Computed values

ZnPbSb2 in #122
functional: r2SCAN+rVV10
calculated band-gap energy: 0.00 eV

Ni2SiO4 in Pnma
functional: HSE06
calculated band-gap energy: 5.13 eV

Sc10Se19 in #86
functional: HSE06
calculated band-gap energy: 0.38 eV

AgAsO3 in R-3
functional: DD-r2SCANH with spin-orbit coupling
calculated band-gap energy: 3.01 eV

delafossite CuScO2 in #166
functional: HSE06
calculated band-gap energy: 3.59 eV
experimental value: optical gap 3.88 eV (3-layer polytype, powder, UV-vis absorption spectra)

LiAlGeS4 in I-4
functional: HSE06
calculated band-gap energy: 3.75 eV

ordered Cr2Ta1.875Nb0.125O11 in #160
functional: r2SCAN+rVV10
calculated band-gap energy: 2.19 eV

Bi2AsS2 in #2
functional: G0W0 with spin-orbit coupling
calculated band-gap energy: 0.91 eV